Compound  Symmetry  Method  Result  experiment
ordered Ba₀.₇₅Sr₀.₂₅  Cmcm  r2SCAN  shortest Ba–Ba bond length 4.31 angstrom; minimum Ba–Sr interatomic distance 4.32 angstrom  -
BaPd₂Sn₅  Immm  r2SCAN  n(Sn 5p) per atom summed over filled states 2.6; centre of gravity of the occupied Sn 5p states with respect to the Fermi energy -3.19 eV  -
ZrPdAgAl  F4̄3m  r2SCAN  calculated band gap 0.00 eV  -
Li₅Fe₃O₂F₁₀  P1  HSE06  calculated band gap 2.88 eV  -
C₅H₁₁ClN₄O  P2₁  r²SCAN+rVV10  me*[100] 1.1 m₀; me*[010] 24 m₀  -
Fe₃Cr₂Sn(PO₄)₆  P1  r²SCAN+U  volume per atom 12.2 Å³/atom  -
Sc₃Mg₂Pt₃  P6₃/mcm  r2SCAN  Mg NQCC (absolute value) 0.329 MHz; highest-frequency Mg NQR line 0.099 MHz  -
Sc₅Rh₄Cu  P4/mmm  r2SCAN  average partial charge on scandium by Bader partitioning 1.56 e; average partial charge on rhodium by Bader partitioning -1.62 e; average partial charge on copper by Bader partitioning -1.32 e  -
BaSrInSn  Amm2  r2SCAN  calculated band gap 0.00 eV  -
ScAm2TaO7  Imma  r2SCAN  calculated band gap 0.29 eV  -
ZrTiF6  R-3m  HSE06  calculated band gap 1.86 eV  -
Nb₂RhIr₉  P4/mmm  r2SCAN  real part of the dielectric function at 633 nm -0.40; imaginary part of the dielectric constant at a wavelength of 633 nm 44  -
CaLaPd₈B₂  P6/mmm  r2SCAN  energy width ΔE of the hyperbolic window 0.00 eV; interband ε2 averaged over 800–2500 nm 34  -
tungsten diselenide (WSe₂)  P6̄m2  r²SCAN+rVV10 shifted to the HSE06 gap  refractive index in the long-wavelength limit 3.42; ion-clamped dielectric constant 11.7; RI at 589 nm 4.19; long-wavelength birefringence 0.683; refractive-index anisotropy at 589 nm 1.428; direct absorption edge (α = 1 μm⁻¹) 1.99 eV  WSe2 (P63/mmc): refractive index = 4.5 (at 589 nm, only one index listed); WSe2 (layered, uniaxial, P63/mmc): size of the birefringence = 1.34 (at 1550 nm, optically negative, spectroscopic ellipsometry)
KLYF (KLiYF₅)  P2₁/c  r2SCAN  me*[010] 0.65 m₀; effective mass of electrons at an angle of 4° to [101] 0.67 m₀; effective mass of electrons at an angle of 3° to [101̄] 0.72 m₀  -
Cs₂GaNpCl₆  Fm3̄m  r²SCAN+rVV10 shifted to the HSE06 gap  direct absorption edge (α = 10 μm⁻¹) 4.54 eV; optical absorption coefficient for vertical transitions at a wavelength of 589 nm 0.00 per μm; ideal solar conversion efficiency of a 0.5 micron thick PV cell without phonon-assisted absorption 0.4 %  -